Compound; Space group; Method; Result; measured
CoSeI; Pmmn, No. 59; r2SCAN+rVV10; "shear modulus 24 GPa; Young's modulus 58 GPa"; -
In₂SbAs; P-4m2, No. 115; r2SCAN+rVV10; calculated band gap 0.00 eV; InAs0.50Sb0.50 (alloy, zinc blende, F-43m): band gap 0.11 eV (film, 5 K, magneto-infrared transmission)
LaCrAsO6; Cc; r2SCAN+U; bulk modulus 157 GPa; -
Zr₁₀Ga₃Bi₃; P-62m, No. 189; r²SCAN; "shear modulus 54 GPa; Young's modulus 139 GPa"; -
stannite Cu₂HgGeTe₄; I-42m, No. 121; HSE06; "complexity factor of the electrons in HSE06 1.5; electron mass in HSE06, in the lightest direction 0.14 mₑ; electron mass in HSE06, in the heaviest direction 0.16 mₑ; least vertical distance from the electrons' band to the next, near its edge, in HSE06 1.43 eV; assured complexity factor of the electrons in HSE06 0.7; assured density-of-states mass of the electrons in HSE06 0.04 mₑ"; -
NiMnIn2O6; P21/c; r2SCAN+rVV10; bulk modulus 205 GPa; -
Ba₃La₄O₉(02-27) surface; R3, No. 146; r²SCAN; surface energy 0.73 J/m²; -
RbHg₃Br₇; C2/m, No. 12; HSE06; calculated band gap 2.74 eV; -